DFT results

Formula; Symmetry; Case; experiment; Method; Result
L10 PdNi; P4/mmm, no. 123; -; -; PBEsol+DMFT; "max. long-lived d moment (PM state) 0.852 μB; highest instantaneous on-site magnetic moment of the d electrons 1.065 μB; mass enhancement m*/m 8.124"
SnSe; R-3m; on the lattice of GeSe; -; r²SCAN+rVV10; "mean distance to the closest neighbouring atom 2.657 Å; mean bond length between the Sn site and its 3 nearest neighbours 2.657 Å"
orthorhombic ordered Mg0.25Cd0.5Hg0.25Se; Pmm2, no. 25; -; -; GGA-PBEsol; Debye temperature (elastic) 179.1 K
monoclinic ordered CuGaSe1.5S0.5; C2, no. 5; at 2 GPa; CuGaSe1.5S0.5 (alloy, I-42d) at ambient pressure: band gap 1.87 eV (experimental value quoted from Samanta); evGW0@r²SCAN; calculated band-gap energy 1.26 eV